First-principles data

Within r2SCAN, pyrite ferrous disulfide (space group No. 205) (using r2SCAN+D4 cell and atomic positions) (remark: of the electrons alone, at long wavelengths) is found to have a refractive index n of 3.89 and a birefringence Δn of 0.000. Experimentally, FeS2 (Pa-3) has a refractive index of 2.5 (pyrite type, at 496 nm).
rubidium cobalt trifluoride (RbCoF3) (space group No. 221) (based on the r²SCAN + U crystal structure) was studied in PBEsol (remark: on the structure from r²SCAN+U, of the electrons alone, at long wavelengths), where its refractive index n equals 1.83 and its birefringence Δn equals 0.000. When RbCoF3 (Pm-3m) is measured, the refractive index is 1.504 (powder, at 589 nm, grain immersion).
Within HSEsol, disodium sulfate-V (remark: of the electrons alone, at long wavelengths) is found to have a refractive index n of 1.47 and a birefringence Δn of 0.0150. In experiments on it, the refractive index is 1.48 (thenardite, at 589 nm, mean index) and the size of the birefringence is 0.015 (thenardite, single crystal, at 589 nm).
Bi3FeMo2O12 (space group C2/c) (on the HSE06+D3 structure) was studied in HSE06 (remark: of the electrons alone, at long wavelengths), where its refractive index n equals 2.26 and its birefringence Δn equals 0.0980.
Within r2SCAN with independent particles and HSE06's gap, at 589 nm, rock-salt baria (space group No. 225) (single point on the r2SCAN geometry) is found to have a refractive index n of 1.97 and a birefringence Δn of 0.000. When it is measured, the refractive index is 1.98 (rock-salt, at 589 nm).
beta-lithium metagallate (single point on the r2SCAN geometry) was studied in PBEsol (remark: on the structure from r²SCAN, of the electrons alone, at long wavelengths), where its refractive index n equals 1.83 and its birefringence Δn equals 0.0365. Experimentally, it has a refractive index of 1.7702 (single crystal, at 410 nm, least principal value).
Within BLYP, GdFeO3-type barium zirconium trisulfide (remark: of the electrons alone, at long wavelengths) is found to have a refractive index n of 2.99 and a birefringence Δn of 0.0298.
2H-MoSe2 (space group P63/mmc) was studied in B3LYP (remark: it relaxed far from the starting structure; of the electrons alone, at long wavelengths), where its refractive index n equals 2.85 and its birefringence Δn equals 1.82. Measurements on MoSe2 (P63/mmc) find a refractive index of 4.8 (2H, at 630 nm, Kramers-Kronig reflectivity) and a size of the birefringence of 1.44 (layered, uniaxial, at 1550 nm, optically negative, spectroscopic ellipsometry).